Simulation summary

According to MN12-SX, SrMg2N2 (space group P-3m1) (uniaxial strain ε = -1.5% along [1-100]) has a computed smallest valence-to-conduction band gap at the same k-point of 3.085 eV.

According to r2SCAN meta-GGA, NbNi (space group P4/mmm) has a cell volume per atom of 14.0 Å³ per atom.

At the r2SCAN meta-GGA level, Al3GaInN5 (space group Imm2) shows a cell volume per atom of 9.4 Å³ per atom.

At the r2SCAN meta-GGA level, FeSi (space group Pm-3m) (at 6 GPa) (remark: without LO-TO splitting) shows a highest phonon wavenumber at q = 0 (without LO–TO splitting) of 359 cm^-1. As measured, FeSi (cubic B20, P213) at ambient pressure has a highest zone-centre phonon of 436 cm⁻¹ (Raman scattering).